Computed values

[PBEsol+D3(BJ)] monoclinic AuInCl₄ (C2/m): mean electron effective mass = 0.45 m_e
[GGA-PBEsol] GaAlO3 (Pm-3m): volume = 10 Å³/atom
[GGA-PBE] tetragonal TiMoN (I4₁md), (001)-plane biaxial strain: -1.6%: density of states within about 0.2 eV of the Fermi level = 0.892 states/eV per atom, energy relative to the unstrained cell = 8.322 meV/atom, mean in-plane stress, positive in tension = -6.815 GPa
[AM05] HfSnSi2O8 (Pm), +3% biaxial strain in the (001) plane: mean electron effective mass = 0.38 m_e
[LAK] orthorhombic AuNiSe₂ (Amm2), at p = 6 GPa (remark: doubtful: it relaxed to a cell whose proportions differ from the given one's by over 8%): density of states within about 0.4 eV of the Fermi level = 0.686 states/eV per atom
[PBEsol+D3(BJ)] monoclinic CaMgCd₂Cl₈ (P2/m), strained +2.25% in shear between [010] and [100] (remark: doubtful): hole mass (harmonic mean over directions) = 1.559 m_e
[r²SCAN] rhombohedral Al₄NP₃ (R3m): lowest optical phonon at the zone centre (negative if imaginary) = 89.25 cm⁻¹
[PBE+U] hexagonal GdMn₆GaGe₅ (P6mm): formation energy = -0.3 eV/atom
[GGA-PBEsol] hcp Na: density of states within about 0.2 eV of the Fermi level = 0.465 states/eV per atom, shear modulus (Hill average) = 2.98 GPa, Young's modulus (Hill average) = 7.94 GPa, elastic constant C11 = 12.92 GPa, elastic constant C12 = 7.89 GPa, elastic constant C13 = 3.26 GPa; vs measured: Na (Im-3m): Young's modulus = 3.9 GPa (polycrystal, 295 K, nanoindentation); Na (bcc, Im-3m): shear modulus = 2.53 GPa (298 K)
[vdW-DF-cx] 1T-PtSe₂, at p = 1 GPa (remark: without LO-TO splitting): highest zone-center phonon frequency = 223 cm-1
[r²SCAN] B3 ZnO: bulk modulus = 153 GPa; vs measured: ZnO (hexagonal, P63mc): bulk modulus = 143 GPa (polycrystal, 293 K)
[GGA-PBE] CoAgCu2 (C2/m), +3% biaxial strain in the (001) plane: longest distance from Co to its first shell of neighbours = 2.733 Å, strain normal to the (001) plane = -3.806 %
[GFN1-xTB (tight binding)] trigonal Ga₃PAs₂ (P3m1), (0001)-plane biaxial strain: +0.5%: volume = 24 Å³/atom
[PBE+D3(BJ)] beta-GaS, (0001)-plane biaxial strain: -1.5%: lattice constant a = 3.537 Å, lattice constant c = 15.56 Å, density = 4.011 g/cm³, mean distance to the nearest neighbour = 2.326 Å, shortest distance from S to its first shell of neighbours = 2.326 Å, longest distance from S to its first shell of neighbours = 2.326 Å; vs measured: unstrained GaS (P63/mmc): a = 3.587, c = 15.492 Å (quoted experimental value); unstrained GaS (hexagonal (lamellar), P63/mmc): density = 3.86 g/cm³
[GGA-PBEsol] Cu4BN2Cl (P4/mmm): formation energy = 0.1 eV/atom
[GGA-PBE] CsCl-type NiMn: volume = 12 Å³/atom; vs measured: volume = 13.23 Å³/atom (diffraction)
[GGA-PBE] cubic Ru₂FePb (Fm3̄m): largest spin moment on one atom = 3.123 μB, Poisson's ratio (Hill average) = 0.333, longitudinal speed of sound in a polycrystal = 4.743 km/s, transverse speed of sound in a polycrystal = 2.374 km/s, elastic Debye temperature = 316.5 K
[GGA-PBEsol] CdFeOS (R3m): lattice constant a = 3.282 Å, lattice constant c = 17.92 Å, density = 6.446 g/cm³, mean distance to the nearest neighbour = 2.299 Å, shortest distance from Fe to its first shell of neighbours = 2.237 Å, longest distance from Fe to its first shell of neighbours = 2.364 Å
[WC] tetragonal ordered Ta₀.₅Nb₀.₅Ga₃ (P4/mmm): density of states within about 0.2 eV of the Fermi level = 0.159 states/eV per atom
[r²SCAN] tetragonal Hf₂TiSiO₈ (I4̄m2) (remark: doubtful: it includes the strain energy of another functional's geometry): formation energy = -3.5 eV/atom
[GGA-PBEsol] HfZrNbN3 (I4mm), -0.8% biaxial strain in the (001) plane: lattice constant a = 3.138 Å, lattice constant c = 13.51 Å, density = 10.10 g/cm³, mean distance to the nearest neighbour = 2.194 Å, shortest distance from N to its first shell of neighbours = 2.149 Å, longest distance from N to its first shell of neighbours = 2.353 Å
[PBEsol+SOC] CsCl-type MnHg (Pm3̄m): net magnetic moment = 0.0 μB/atom
[GGA-PBE] rhombohedral ordered ZnS₀.₆Se₀.₄ (R3m): lattice constant a = 3.931 Å, lattice constant c = 48.30 Å, density = 4.478 g/cm³, mean distance to the nearest neighbour = 2.381 Å
[GGA-PBE] monoclinic WSiC₂ (Cm), (001)-plane biaxial strain: -0.8%: density of states within about 0.4 eV of the Fermi level = 0.335 states/eV per atom
[GGA-PBEsol] hexagonal ZrVN₂ (P6̄m2), at p = 7.5 GPa: lattice constant a = 2.926 Å, lattice constant c = 5.284 Å, density = 7.214 g/cm³, mean distance to the nearest neighbour = 2.110 Å, mean distance from the V site to its 6 nearest neighbours = 2.073 Å
[MACE-MPA-0 (machine-learned potential)] orthorhombic BeZn₂Se₃ (Immm): formation energy = -0.4 eV/atom
[GFN1-xTB (tight binding)] AlB5N6 (R32), +1.6% uniaxial strain along [11-20], other dimensions held: mean electron effective mass = 1.28 m_e
[r2SCAN+D3(BJ)] tetragonal LaCuOSe (P4/nmm), (110)-plane biaxial strain: -1.5%: mean electron effective mass = 0.53 m_e
[LDA] hexagonal Cd₃BiSbAs₂ (P6̄m2): density of states within about 0.2 eV of the Fermi level = 0.237 states/eV per atom
[GGA-PBEsol] monoclinic CsRbGe₂Cl₆ (Pm), +1.6% uniaxial deformation along [100]: mean electron effective mass = 1.25 m_e
[AM05] AlCu (P-6m2): volume = 13 Å³/atom; vs measured: AlCu (C2/m): volume = 14.03 Å³/atom (diffraction)
[LDA] rhombohedral Cr₂Te₃ (R3̄): largest spin moment on one atom = 2.532 μB; vs measured: Cr2Te3 (trigonal, Cr-deficient NiAs-type, P-31c): ordered moment = 2.6 μB (for Cr, neutron diffraction)